First-principles data

Mn7Sb8 [P-3m1] by r2SCAN+rVV10 → magnetic moment per atom 1.62 μ_B/atom
Mg4KAs3 [R-3m] by DFT-HSE06 → calculated bandgap energy 1.57 eV
PdK2H4 [I4/mmm] by DD-RSH-CAM with spin-orbit coupling → calculated bandgap energy 5.99 eV
Os4WHf3 [I4/mmm] by DFT-r2SCAN → density 18.64 g/cm^3, energy relative to competing phases 176 meV/atom, E_coh 7.85 eV per atom, electronic density of states at the Fermi level N(E_F) 0.73 per eV per atom
NiCu2O3 [C2/m] by DFT-r2SCAN → density 6.72 g/cm^3, E_coh 4.33 eV per atom
CaSb2O4 [C2/m] by r2SCAN+rVV10 → magnetic moment per atom 0.00 μ_B/atom
NbNa4S2F3 [R3m] by HSE06+D3 → calculated lowest direct bandgap 2.25 eV, density 3.65 g/cm^3, energy relative to competing phases 20 meV/atom
MnClF [Pmn21] by r2SCAN+U → maximum on-site magnetic moment 4.26 Bohr magnetons, saturation magnetic polarisation J_s 0.00 T, energy of the lowest non-ferromagnetic order relative to the ferromagnetic state -17 meV per magnetic atom
Hg2WO4 (mercurous tungstate) [C2/c] by r2SCAN+U → formation energy per atom -1.44 eV per atom; vs experiment: Hg2WO4 (phase not stated): formation enthalpy = -958 kJ/mol (298 K)
MnO (manganese(II) oxide) [P63/mmc], transition: Néel by r2SCAN+U fit to orders, Monte Carlo → T_N (fit to magnetic configurations) 153 K; vs experiment: MnO (Fm-3m): Néel temperature = 122 K (susceptibility maximum)
InCu2Ca [R-3m] by DFT-r2SCAN → density 5.58 g/cm^3, energy relative to competing phases 100 meV/atom, E_coh 3.27 eV per atom, electronic density of states at the Fermi level N(E_F) 0.38 per eV per atom
TlZr3 [Pm-3n] by DFT-r2SCAN → V/N 22.5 A^3/atom
Ga2Si2O7 [C2/m] by DFT-r2SCAN → V/N 10.4 A^3/atom
BaSiF6 (barium hexafluorosilicate) [R-3], gap: HSE06 by the Bethe-Salpeter equation (on r2SCAN's bands, from HSE06's gap) → energy of the lowest optically active exciton (with E_g from HSE06) 9.37 eV
wurtzite-derived cadmium germanium nitride by DFT-r2SCAN → V/N 13.2 A^3/atom
CoCrS2 [R3m] by r2SCAN+rVV10 → density 4.60 g/cm^3, E_coh 4.41 eV per atom, electronic density of states at the Fermi level N(E_F) 0.443 per eV per atom
Tc2Ti2Ba3O11 [C2/m] by r2SCAN+U → V/N 12.8 A^3/atom
MgPd [P4/mmm] by DFT-r2SCAN → V/N 15.7 A^3/atom; vs experiment: MgPd (Pm-3m): volume = 15.19 Å³/atom (diffraction)
MnKS2 [I-4m2] by DFT-r2SCAN → density 2.83 g/cm^3, energy relative to competing phases 120 meV/atom, E_coh 3.56 eV per atom, electronic density of states at the Fermi level N(E_F) 0.41 per eV per atom
ScLuN2 [R-3m] by DFT-r2SCAN → V/N 12.3 A^3/atom
K2CuAuCl6 [P-1] by DFT-HSE06 → calculated lowest direct bandgap 0.68 eV
Mn3Ba2As3F [R-3m] by r2SCAN+rVV10 → V/N 23.9 A^3/atom
MgIn2S4 [Imma] by DFT-HSE06 → calculated lowest direct bandgap 2.04 eV
Fe2Ag3NaO6 [C2/m] by r2SCAN+U → magnetic moment per atom 0.67 μ_B/atom